DFT results

## Mg2OS (space group I-42d, no. 122)
HISS results
theoretical bandgap: 4.4 eV

## ordered Cs0.5K0.5SbS0.5TeSe0.5 (space group P1, no. 1)
DFT-HSE06 results
crystallographic density Dx: 3.949 g/cm^3
mean nearest-neighbour distance: 2.787 Å
a: 6.956 Å
b lattice parameter: 7.101 Å
lattice parameter c: 7.459 Å
mean bond length at the K site for 5-fold coordination: 3.512 Å

## scheelite-type strontium molybdate (space group I4_1/a, no. 88), (100) plane strained biaxially by +3%
DD-RSH-CAM results
theoretical bandgap: 7.1 eV

## silver aluminum sulfide (AgAlS2) (space group P3m1, no. 156), (0001) plane strained biaxially by +1.5%
DFT-r2SCAN results
remark: without LO-TO splitting
highest-frequency Γ mode without LO–TO splitting: 431 cm^-1

## Cs2SrMgI2Br4 (space group I4/mmm)
DD-r²SCANH results
theoretical Eg (direct): 6.393 eV

## stannite Ag2CdGeSe4 (space group I-42m)
PET-MAD-S 1.6+D3(BJ) (machine-learned potential) results
VRH shear modulus G: 12.33 GPa
modulus of elasticity (Hill average): 34.30 GPa
elastic stiffness coefficient c11: 61.60 GPa
elastic stiffness coefficient c12: 47.76 GPa
elastic stiffness coefficient c13: 46.84 GPa
elastic stiffness coefficient c33: 64.65 GPa

## RbKLiTiOF5 (space group Imm2, no. 44)
SevenNet-l3i5 (machine-learned potential) results
VRH shear modulus G: 17.07 GPa
modulus of elasticity (Hill average): 45.00 GPa
Hill-averaged Poisson ratio: 0.318
longitudinal wave velocity of the polycrystalline aggregate: 4.361 km s⁻¹
polycrystalline shear wave velocity: 2.253 km s⁻¹
θD from elastic constants: 309.1 K

## FeIr3 (space group P4/mmm, no. 123), (001) plane strained biaxially by +0.75%
DFT-r2SCAN results
density of states within about 0.4 eV of the Fermi energy: 0.924 states/eV per atom
maximum zone-centre phonon frequency ω_max of the modelled cell: 220.9 cm^-1
maximum local spin moment: 3.233 Bohr magnetons
elastic strain energy: 2.094 meV/atom
average in-plane stress (tensile positive): 3.191 GPa

## YGa (space group Cmcm)
rev-vdW-DF2 results
density of states within about 0.2 eV of the Fermi energy: 0.852 states/eV per atom
⟨vF⟩: 2.862 10⁵ m/s

## InRhPdZn (space group F-43m, no. 216), in the CdRhPdZn lattice
DFT-HSE06 results
remark: without LO-TO splitting
highest-frequency Γ mode without LO–TO splitting: 190 cm^-1

## MoPt2 (space group Immm, no. 71), uniaxial strain ε = -2% along [010]
MEAM (force field) results
volume: 15 Å³ per atom
measured: unstrained MoPt2 (Immm): volume 14.77 Å³/atom (diffraction)

## Ru2PtAl3 (space group Cmmm), at 1.5 GPa
HSE03 results
remark: without LO-TO splitting
highest-frequency Γ mode without LO–TO splitting: 358 cm^-1